Computed values

Task: estimate the r²SCAN+DMFT at 600 K with a fixed double counting result for Fe3B4 [Immm].
Answer: relative change in ρ at one-tenth of the assumed scattering rate 33 % and electronic contribution to the thermal conductivity of the paramagnetic phase at 600 K (DMFT) 15.6 W m-1 K-1

Q: What does r²SCAN give for a (101)-oriented Ti3Nb2C4 surface [C2/m, No. 12]?
A: The surface formation energy is 2.2 J/m^2.

Task: estimate the r²SCAN+U result for Mn3Cr2Ge3O12 garnet.
Answer: volume per atom 11 Å³/atom
As measured, it has a volume of 10.80 Å³/atom (293 K, diffraction).

Task: estimate the a calculation of the electrons' pair interaction (RPA screening on LDA's bands) result for Sc3Co2Ge3 [Cmcm, No. 63].
Answer: Coulomb parameter μ 0.34

Task: estimate the GGA-PBEsol result for ilmenite MgTiO3 (temperature: 300, grain: 20).
Answer: phonon thermal conductivity κph in the best heat-conducting direction at 300 K (Boltzmann transport, PBEsol functional) 11.29 W m-1 K-1, orientation-averaged κph at 300 K with all elements monoisotopic, from PBEsol Boltzmann transport 11.04 W m-1 K-1, four-phonon scattering fraction for heat-carrying phonons at 300 K (BTE, PBEsol) 5.0 %, thermal-conductivity-weighted median phonon mean free path Λ50 at 300 K (Boltzmann transport, PBEsol) 43.7 nm, κL along a at 300 K (PBEsol, phonon BTE) 11.29 W m-1 K-1 and κph,b (300 K, PBEsol BTE) 11.29 W m-1 K-1
Measurements on MgTiO3 (R-3) find a thermal conductivity of 6.7 W/(m K) (ceramic, 298 K, 1.7% porosity).

Task: estimate the Boltzmann equation in PET-OMat, on a structure that the potential relaxed and DFT didn't result for NiAs2O6 [P-31m] (temperature: 300).
Answer: average κL at 300 K (MLIP, BTE) 16.00 W m-1 K-1, phonon thermal conductivity in the direction of highest conductivity at 300 K from Boltzmann transport calculations with an ML potential 18.67 W m-1 K-1, lowest directional lattice thermal conductivity at 300 K from the Boltzmann transport equation with a machine-learning interatomic potential 10.67 W m-1 K-1, ratio of maximum to minimum directional lattice thermal conductivity at 300 K from the Boltzmann transport equation with a machine learning interatomic potential 1.75, isotopically pure mean κL at 300 K (MLIP, BTE) 16.14 W m-1 K-1 and avg. phonon linewidth/frequency (300 K, BTE, ML potential) 1.03 %

Task: estimate the r²SCAN result for a (10-11)-oriented Fe6Co surface [R-3m, No. 166].
Answer: surface formation energy 2.8 J/m^2

Task: estimate the r²SCAN result for ordered W0.5Mo0.5 [Cmmm, No. 65].
Answer: volume per atom 16 Å³/atom